Simulation summary

We ran r²SCAN on the strontium iridium tin oxide Sr2IrSnO6 (P4/mmm) and found that its net magnetic moment is 0.10 μB per atom.
We ran GGA-PBEsol on the W-Co compound W5Co (Cmmm) and found that its net magnetic moment is 0.27 μB per atom.
We ran optB86b-vdW on the Ti-Ag-Au compound Ti6AgAu (I4/mmm) (remark: doubtful) and found that its net magnetic moment is 0.10 μB per atom.
We ran GGA-PBEsol on the barium iron zirconium oxide BaFe2ZrO6 (R3) and found that its net magnetic moment is 0.00 μB per atom.
Measurements on FeB (Pnma) find a saturation moment per atom of 0.56 μB (FeB type, bulk magnetic measurements). When beta-FeB is calculated with r²SCAN, the net magnetic moment is 1.09 μB per atom.
Experiment gives unstrained Ni3Fe (Pm-3m) a saturation moment per atom of 1.183 μB (magnetic induction). When Ni3Fe (R-3m) (-3.6% uniaxial strain along [0001]) is calculated with r²SCAN, the net magnetic moment is 1.21 μB per atom.
We ran LDA on MnVAs2Br2 (Pm) and found that its net magnetic moment is 0.63 μB per atom.
When the Fe-Ga-Sn compound Fe6GaSn (P4/mmm) is calculated with r²SCAN, the net magnetic moment is 1.84 μB per atom.
We ran r2SCAN+rVV10 on a two-dimensional crystal of vanadium tungsten telluride VWTe4 and found that its net magnetic moment is 0.15 μB per atom.
We ran WC on the barium strontium ruthenium oxide BaSrRu2O6 (P4/mmm) ((001)-plane biaxial strain: -1.5%) (remark: doubtful) and found that its net magnetic moment is 0.35 μB per atom.
In experiments on MnFe2O4 (Fd-3m), the saturation moment per atom is 0.714 μB (spinel). We ran LDA on spinel MnFe2O4 (Fd-3m) and found that its net magnetic moment is 0.68 μB per atom.
When the Hf-Cr compound HfCr (P-6m2) is calculated with LDA, the net magnetic moment is 0.98 μB per atom.